Simulation summary

| Crystal | Space group | Case | Method | Theoretical E_gap [eV] | experiment |
|---|---|---|---|---|---|
| zinc beryllium telluride (Zn3BeTe4) | P-43m, cubic | - | HSE | 2.78 | - |
| NaTlSe2 | R-3m | - | HSE | 0.75 | - |
| Na2Mg(CO3)2 | R-3m, rhombohedral | - | r²SCAN | 4.27 | - |
| LiLa2NbO6 | P21/c | - | an optimally tuned hybrid with spin-orbit coupling | 5.57 | - |
| LiZnSb | P4/nmm | - | HSE | 0.24 | - |
| Ba2AlNbO6 | Fm-3m | - | HSE | 4.48 | - |
| rubidium copper tantalum selenide (RbCu2TaSe4) | Ama2, orthorhombic | - | DD-r2SCANH with spin-orbit coupling | 3.02 | - |
| Cs2AgAlF6 | Fm-3m | - | HSE | 5.70 | - |
| copper beryllium gallium telluride (CuBe2GaTe4) | I-42m, tetragonal | - | HSE | 1.62 | - |
| thallium cadmium tin selenide (Tl2CdSnSe4) | I-42m, tetragonal | start: r²SCAN | GW (G₀W₀@r2SCAN) | 1.54 | band gap 1.39 eV (optical) |
| K4CdP2 | R-3m | - | HSE | 1.52 | - |
| rubidium strontium arsenide (RbSrAs) | P4/nmm, tetragonal | - | HSE | 1.46 | - |
| potassium zinc arsenide (KZnAs) | P63/mmc, hexagonal | - | G0W0 with spin-orbit coupling | 1.39 | - |
| potassium copper tantalum selenide (KCu2TaSe4) | Ama2, orthorhombic | - | DD-r2SCANH with spin-orbit coupling | 2.90 | - |
| cubic K2SiF6 | - | - | HSE | 10.14 | optical gap 9.6 eV (powder, 7.3 K, exciton peak in synchrotron VUV luminescence excitation spectrum) |
| K2SeO3 | P-3, trigonal | - | HSE | 5.76 | - |